Calculated properties

We ran PBEsol on NbTaCr2C4 (R-3m) and found that its total magnetic moment per atom is 0.39 Bohr magnetons per atom.
When RuIrMnTi (F-43m) is calculated with HSE03, the total magnetic moment per atom is 1.05 Bohr magnetons per atom.
We ran HSE06 on Ni3Pd2Co2 (Cm) and found that its DOS within ~0.2 eV of EF is 0.316 states/eV per atom, its spin polarization ratio near the Fermi energy is -34.00 % and its maximum atom-resolved spin moment is 2.295 Bohr magnetons.
When MnFeSn2 (P4/mmm) is calculated with WC (remark: not the ground state), the DOS within ~0.2 eV of EF is 1.125 states/eV per atom, the Fermi-surface average of vF is 2.623 10⁵ m/s, the spin polarization ratio near the Fermi energy is -39.17 % and the maximum atom-resolved spin moment is 2.375 Bohr magnetons.
We ran r2SCAN on FeMg2H6 (Fm-3m) and found that its cell volume per atom is 7.1 A^3/atom. In the lab, it shows a volume of 7.38 Å³/atom (diffraction).
We ran PBEsol on GaZnV (P6_3/mmc) (6 GPa) and found that its cell volume per atom is 13.3 A^3/atom.
When AlSc2N3 (Cmc2_1) is calculated with PET-OMAD-S (machine-learned potential), the Hill-averaged shear modulus GH is 72.45 GPa, the Young's modulus E in the Hill approximation is 189.4 GPa, the ν_VRH is 0.307, the polycrystalline longitudinal elastic wave velocity vl is 8.459 km/s, the polycrystalline shear wave velocity is 4.461 km/s and the elastic Debye temperature θD is 647.1 K.
When MnCrSe4 (C2/m) is calculated with HSE06, the total magnetic moment per atom is 0.88 Bohr magnetons per atom.
When Sb2Au2Sn (P3m1) is calculated with PBEsol, the cell volume per atom is 24.3 A^3/atom.
We ran rVV10 on C12H12S4 (P2_1/c) (4 GPa) and found that its direction-averaged hole mass mh (harmonic mean) is 0.678 m₀.
We ran r2SCAN on ordered CoAl0.5In0.5 (P-3m1) and found that its crystal density is 8.122 g cm⁻³, its mean nearest-neighbour distance is 2.468 Å, its unit-cell edge length a is 4.196 Å, its c is 10.45 Å and its average distance from the Co site to its 14 nearest neighbors is 2.757 Å.
When Co3FeN (Pm-3m) (uniaxial [110] strain of +2.4%) is calculated with PBEsol, the crystal density is 8.108 g cm⁻³, the mean nearest-neighbour distance is 1.992 Å, the minimum first-shell coordination distance d_min of N is 1.834 Å, the d_max from N to its first coordination shell is 1.856 Å and the mean transverse normal strain is -0.718 %.
When CdRuBa2O6 (Fm-3m) (keeping the Ba2RuZnO6 lattice) is calculated with r2SCAN, the mean nearest-neighbour distance is 2.103 Å and the average distance from the Cd site to its 6 nearest neighbors is 2.154 Å.
When β′-MoO3 (1.5 GPa) is calculated with r2SCAN, the cell volume per atom is 12.8 A^3/atom. Experiment gives MoO3 (P21/c) at ambient pressure a volume of 13.18 Å³/atom (diffraction).
When TiWTe4 (Cmm2) is calculated with r2SCAN+rVV10, the crystal density is 7.617 g cm⁻³, the mean nearest-neighbour distance is 2.740 Å, the unit-cell edge length a is 3.630 Å, the b is 14.10 Å, the c is 6.321 Å and the average distance from the Ti site to its 6 nearest neighbors is 2.778 Å.
We ran CHGNet 0.3.0 (machine-learned potential) on NbMn2NiO6 (P1) and found that its Hill-averaged shear modulus GH is 37.12 GPa, its Young's modulus E in the Hill approximation is 100.8 GPa, its ν_VRH is 0.358, its polycrystalline longitudinal elastic wave velocity vl is 5.669 km/s, its polycrystalline shear wave velocity is 2.667 km/s and its elastic Debye temperature θD is 397.4 K.